Simulation summary

When Pt4GeSi3 [Pm] is calculated with PET-OMat-S (machine-learned potential), the E_f is -0.61 eV/atom.
We ran DFT-PBEsol on Hf2NO [R-3m] and found that its volume is 11.4 Å³ per atom.
We ran DFT (r2SCAN) on anatase titanium dioxide (under biaxial strain of -3% in the (001) plane) and found that its strain energy is 18.92 meV atom⁻¹ and its average of the two in-plane principal stresses (tension taken as positive) is -8.676 GPa.
We ran DFT-PBE on tellurium [Pm-3m] (under biaxial strain of -2% in the (001) plane) and found that its volume is 31.8 Å³ per atom. In the lab, unstrained Te (P3121) shows a volume of 33.94 Å³/atom (diffraction).
We ran DFT (LDA) on HfZrNbS6 [P3m1] (under biaxial strain of -1.2% in the (0001) plane) and found that its N(E) within ~0.2 eV of EF is 0.290 states/eV per atom.
When Cd3SeTe2 [P3m1] is calculated with DFT (LDA), the theoretical VBM–CBM gap is 0.19 eV.
We ran DFT-PBE on Ir3Co2Al5 [C2/m] and found that its ⟨dNN⟩ (Ir site, 8-fold coordination) is 2.574 angstrom.
When Ta2NbMoCo8 [P3m1] is calculated with PET-OMat-S (machine-learned potential), the wavenumber of the lowest-lying optical phonon at the Brillouin zone centre (negative if imaginary) is 51.84 cm-1.
When a sheet of Ti2SSe3 is calculated with hybrid DFT (HSE06), the theoretical VBM–CBM gap is 0.00 eV.
We ran DFT-PBE on Sb3Al3PAs5 [P3m1] and found that its ρ_calc is 4.083 g/cm^3, its mean distance to the closest neighbouring atom is 2.537 angstrom, its unit-cell parameter a is 4.004 angstrom, its unit cell dimension c is 24.95 angstrom and its ⟨dNN⟩ (Sb site, 4-fold coordination) is 2.930 angstrom.
When TlGa3AlAs5 [R3m] (on the lattice of TlGa3AlP5) is calculated with DFT (r2SCAN), the theoretical VBM–CBM gap is 0.51 eV.
We ran DFT-PBE on Pr2FeB2 [Pnma] and found that its E_f is -0.03 eV/atom.